| crystal | symmetry | system | functional | remark | result | experiment |
|---|---|---|---|---|---|---|
| Ga₂Li₆Zn | C2/m, monoclinic | - | PET-OMat-S (machine-learned potential) | - | formation energy -0.19 eV/atom | - |
| MgO₃Si | R3c, rhombohedral | - | GGA-PBE | - | formation energy -2.54 eV/atom | MgO3Si (enstatite (orthorhombic), Pbca): formation enthalpy = -1546.8 kJ/mol, or -3.2063 eV/atom (298.15 K) |
| beta-GaSe | P6₃/mmc, hexagonal | - | PBE+D3(BJ) | - | formation energy -0.57 eV/atom | GaSe (phase not stated): formation enthalpy = -158.99 kJ/mol (298 K) |
| Mg₂SSe | P-4m2, tetragonal | P at the Se position (P_Se), 1 in every 8 substituted | r²SCAN | - | substitution energy 3.32 eV | - |
| tetragonal BaF₄Sn | - | 2D sheet, 2L | PBE+D3 | - | calculated band gap 3.54 eV | - |
| S₄SnZr | P-3m1, trigonal | Ti at the Zr position (Ti_Zr), 1 in every 4 substituted | r²SCAN+D3(BJ) | - | lattice constant a 3.637 Å; lattice constant c 11.73 Å; mean distance from the doped site to its 6 nearest neighbours 2.460 Å; change in volume per atom -1.885 % | - |
| Al₅GaN₆ | P31m, trigonal | (10-10) facet, 14.1 Å slab | HSE06@PBE | - | calculated band gap 4.24 eV | - |
| CuI | P3m1, trigonal | Se at the I position (Se_I) (site 3 of 6), 1 in every 18 substituted | PBE+D3(BJ) | - | lattice constant a 4.065 Å; lattice constant c 21.10 Å; mean distance from the doped site to its 4 nearest neighbours 2.392 Å; change in volume per atom -1.235 % | - |
| Bi₂O₆Sr | P-31m, trigonal | Cl at the O position (Cl_O), 1 in every 18 substituted | GGA-PBEsol | - | substitution energy 0.85 eV | - |
| lonsdaleite-type Sn | - | (10-10) facet, hydrogen-terminated film, 8.0 Å thick | PBE+D3(BJ) | - | ionization energy 4.56 eV | - |
| skippenite (Bi2Se2Te) | R-3m | sheet, 1 layer | r²SCAN | - | electron affinity 4.65 eV | - |
| Mo2WSn6 | C222 | - | PET-OMAD-S (machine-learned potential) | - | volume 19.1 Å³/atom | - |
| Ge₅Si₇ | P1, triclinic | Sb at the Ge position (Sb_Ge) (site 5 of 5), 1 in every 10 substituted | GGA-PBE | doubtful: it includes the strain energy of another functional's geometry | substitution energy 0.99 eV | - |
| ZB InP | - | (110) facet, 12.6 Å slab | revTPSS | - | electron affinity 4.06 eV | electron affinity = 4.4 eV ((110) face, derived from the photoelectric threshold) |
| wurtzite BP | - | (10-10) facet, 8.3 Å slab | HSE06@PBE | - | calculated band gap 1.49 eV | bulk BP (F-43m): band gap = 2.1 eV |
| AlGaN₂ | Pmn2₁, orthorhombic | (100) facet, 9.4 Å slab | PBE+D3(BJ) | - | electron affinity 3.42 eV | - |
| cubic Laves phase HfZn₂ | - | neutral Zn antisite on the Hf site (Zn_Hf), supercell of 24 atoms, under hafnium-rich conditions | PET-MAD-S 1.6 (machine-learned potential) | - | formation energy 0.87 eV | - |
| Hf₂NP | R-3m, rhombohedral | C at the N position (C_N), dopant: C, 25% | LDA | - | density of states within about 0.4 eV of the Fermi level 0.265 states/eV per atom | - |
| Bi₄IKO₆ | P6/mmm, hexagonal | - | GGA-PBEsol | - | lattice constant a 6.026 Å; lattice constant c 9.639 Å; density 6.013 g/cm³; mean distance to the nearest neighbour 2.353 Å; mean distance from K to its 12 nearest neighbours 3.455 Å | - |
| Ge3Si3N8 | C2 | neutral Ge vacancy (site 2 of 2), 28-atom cell | GGA-PBE | - | net spin moment of the cell 4 μB; largest spin moment on one atom 0.248 μB | - |
| AsSbSiZn | R3m, rhombohedral | - | PET-MAD-S 1.6 (machine-learned potential) | - | formation energy -0.14 eV/atom | - |
| In | - | (001) film, about 14 Å thick, with Au for the outermost In | GGA-PBE | - | density of states within about 0.2 eV of the Fermi level 0.354 states/eV per atom | - |
| Co₂MgS₄ | Fd-3m, cubic | P at the S position (P_S), 1 in every 16 substituted | MACE-MPA-0 (machine-learned potential) | - | substitution energy 0.58 eV | - |
| InN₂Sc | - | slab model of the (010) surface, approx. thickness: 8 Å, orientation: {110} (parent cubic basis) | HSE06 | - | calculated smallest direct gap 0.649 eV | - |